Calculated properties

CNbTa (No. 156), ε_biax = +3% in the (10-10) plane / RPBE (remark: doubtful: the k-mesh, or the interpolation on it, may be too coarse) / density of states N(E) averaged over approximately EF ± 0.2 eV: 0.318 states/eV per atom
CaGaO4Y (No. 107) / DFT-PBE / CBM effective mass: 0.63 m_0
LiO8Ta3 (No. 59) / DFT-PBEsol / CBM effective mass: 1.02 m_0
ordered Si0.75Sn0.25 (No. 115) / DFT-PBE / calculated VBM–CBM gap: 0.25 eV
BInP2 (No. 115) / DFT-PBEsol (remark: doubtful: the gap is so narrow that the bands may be crossed or inverted) / calculated min. direct gap: 0.434 eV
Mo2SeS3 (P3m1), +0.8% biaxial strain in the (0001) plane / GFN1-xTB (tight binding) (remark: doubtful: it relaxed to a cell whose proportions differ from the given one's by over 8%) / cell volume per atom: 18.7 Å³/atom
ordered Zr0.5Ti0.5Pb (No. 51), uniaxially strained by +2% along [100] / DFT (LDA) / density of states N(E) averaged over approximately EF ± 0.2 eV: 0.551 states/eV per atom / strain-induced change in total energy: 1.938 meV atom⁻¹ / tension-positive uniaxial stress: 1.438 GPa
O6PbSrTi2 (No. 123), ε_biax = +1% in the (001) plane / DFT-PBE / strain-induced change in total energy: 2.421 meV atom⁻¹ / mean in-plane normal stress in the tension-positive convention: 3.091 GPa
AsPdRe (No. 189), lattice fixed to that of NiPdAs / DFT-PBE / density of states N(E) averaged over approximately EF ± 0.2 eV: 0.724 states/eV per atom
Co2FeMn (No. 99), uniaxially strained by +1% along [100] / PET-OMat-S (machine-learned potential) / strain-induced change in total energy: -2.080 meV atom⁻¹ / tension-positive uniaxial stress: -0.920 GPa
As3Ga3MgMn6 (No. 187), biaxially strained by +2.4% in the (0001) plane, cell otherwise fixed / DFT-PBE / density of states N(E) averaged over approximately EF ± 0.4 eV: 0.575 states/eV per atom / spin polarization near the Fermi level: -20.43 % / max. atomic spin moment ms: 2.261 Bohr magnetons / strain-induced change in total energy: 14.13 meV atom⁻¹ / mean in-plane normal stress in the tension-positive convention: 6.103 GPa
BiCl6Li (No. 148), uniaxially strained by -1% along [0001] / DFT-PBEsol (remark: without LO-TO splitting) / highest phonon wavenumber at q = 0 (without LO–TO splitting): 270 cm-1
In2MnNi4Sc (No. 166), ε_biax = -1.5% in the (0001) plane / DFT-PBE / net magnetic moment μ: 0.52 Bohr magnetons per atom
SnGeSe2, sheet / DFT-r2SCAN / calculated VBM–CBM gap: 1.26 eV
CdHgTe4Zn2 (No. 82), uniaxially strained by +2.25% along [110] / DFT-PBEsol / ⟨ε⊥⟩: -0.716 %
HfO8Ti2Zr (No. 3), uniaxially strained by +0.5% along [010] / DFT-r2SCAN / directional harmonic mean hole mass ⟨1/mh*⟩⁻¹: 1.652 m_0
AlN5Sc3Y (No. 160) / DFT-PBE / elastic stiffness constant C44: 127.5 GPa / VRH Poisson's ratio: 0.228 / longitudinal sound speed in the polycrystalline material: 8.876 km/s / shear sound speed (polycrystalline): 5.267 km/s / Debye characteristic temperature from elastic data: 768.9 K
NaGdO2 (I41/amd), +3% biaxial strain in the (001) plane / PET-OMat-S (machine-learned potential) (remark: without LO-TO splitting) / highest phonon wavenumber at q = 0 (without LO–TO splitting): 406 cm-1
Fe3Mn2Ni3Pt4 (No. 38), +3% uniaxial deformation along [001], cell otherwise fixed / DFT-PBE / density of states N(E) averaged over approximately EF ± 0.4 eV: 1.001 states/eV per atom / spin polarization near the Fermi level: -37.32 % / max. atomic spin moment ms: 3.446 Bohr magnetons / strain-induced change in total energy: 10.12 meV atom⁻¹ / tension-positive uniaxial stress: 7.724 GPa
tetragonal perovskite O3PbTi, ε_biax = +1% in the (110) plane / DFT-PBE / strain-induced change in total energy: 1.204 meV atom⁻¹ / mean in-plane normal stress in the tension-positive convention: 1.534 GPa
Ga2N3Y (No. 164) / DFT (LDA) / CBM effective mass: 0.26 m_0
ordered Al0.75Ga0.25As (No. 215), ε_biax = +4.5% in the (111) plane / DFT-PBE / cell volume per atom: 25.3 Å³/atom
ordered W0.5Mo0.5N (No. 9), ε_biax = -1% in the (001) plane / MACE-MPA-0 (machine-learned potential) (remark: doubtful) / cell volume per atom: 9.8 Å³/atom
IrO5W (No. 38) / DFT-PBEsol / Debye characteristic temperature from elastic data: 467.7 K
Nb6CdIn (Pm-3) / LAK / density of states N(E) averaged over approximately EF ± 0.2 eV: 1.256 states/eV per atom
Ag, uniaxially strained by -2% along [001] / revPBE+D3(BJ) / density of states N(E) averaged over approximately EF ± 0.2 eV: 0.257 states/eV per atom / mean carrier speed at the Fermi energy: 14.50 10⁵ m/s / strain-induced change in total energy: 0.687 meV atom⁻¹ / tension-positive uniaxial stress: -1.058 GPa
InN8Sc6Y (No. 65) / DFT-PBE / directional harmonic mean hole mass ⟨1/mh*⟩⁻¹: 0.396 m_0
InVP2Cl2 (Pm), -1% biaxial strain in the (100) plane / rev-vdW-DF2 / a-axis lattice constant: 4.564 Å / b lattice parameter: 3.372 Å / c-axis lattice parameter: 8.135 Å / volumetric mass density: 3.965 g/cc / mean NN distance: 2.429 Å / shortest bond length from Cl to its first coordination sphere: 2.340 Å
TiFeO3 (R3c) / DFT-PBEsol / cell volume per atom: 10.1 Å³/atom; vs lab value: TiFeO3 (R-3): volume = 10.53 Å³/atom (diffraction)
O4TiV (No. 15) / DFT-PBE / volumetric mass density: 4.351 g/cc / mean NN distance: 1.885 Å / a-axis lattice constant: 9.207 Å / b lattice parameter: 5.858 Å / c-axis lattice parameter: 9.217 Å / interaxial angle β in the conventional cell: 90.52 °
Al3As2InP2 (No. 160), at 4 GPa / PBE+D3 / cell volume per atom: 22.3 Å³/atom
AlB2P2As (Imm2), -3% uniaxial strain along [010] / HSE06@PBE (remark: doubtful: the step to a band edge, which was taken from another method's bands, may not hold here) / calculated min. direct gap: 1.199 eV